First-principles data

| crystal | symmetry | case | theory | remark | result | measured |
|---|---|---|---|---|---|---|
| HfN$_{2}$Nb | P-6m2, #187 | - | GGA-PBE | - | softest optical mode frequency at q = 0 (negative if unstable) 130.7 cm^-1 | - |
| luzonite-type As$_{4}$Ga$_{3}$In | - | - | HSEsol | - | calculated lowest direct band-gap energy E$_{dir}$ 0.563 eV | In0.25Ga0.75As (alloy, F-43m): band gap 1.18 eV (film, strained on GaAs, optical measurement) |
| ferrous iodide | - | ultrathin sheet, strained +1.2% along both in-plane axes | HSE03 | - | highest spin magnetic moment among all atomic sites 3.585 μ_B | - |
| Co$_{2}$NiSi$_{6}$ | C2/m, #12 | C2/m-ordered | GGA-PBE | doubtful: it includes the strain energy of another functional's geometry | enthalpy of formation -0.44 eV atom⁻¹ | - |
| NiPt | P2, #3 | uniaxial strain ∥ [001]: +1.6% | MACE-MPA-0 (machine-learned potential) | - | strain energy per atom 2.323 meV atom⁻¹; σ$_{uniaxial}$ (tensile > 0) 3.408 GPa | - |
| scandia | R-3c, #167 | uniaxial strain ∥ [1-100]: -3% | GGA-PBEsol | without LO-TO splitting | highest Γ-point phonon frequency 650 cm^-1 | unstrained Sc2O3 (Ia-3): highest zone-centre phonon 669 cm⁻¹ (powder, Raman) |
| CoCu$_{2}$ | Fm-3m, #225 | - | WC | - | volume 13.3 A^3/atom | - |
| N$_{3}$NbTaV | P3m1, #156 | uniaxially strained by +2% along [1-100], zero transverse strain | LDA | - | DOS within ~0.2 eV of E$_{F}$ 0.134 states/eV per atom; strain energy per atom 7.444 meV atom⁻¹; σ$_{uniaxial}$ (tensile > 0) 12.25 GPa | - |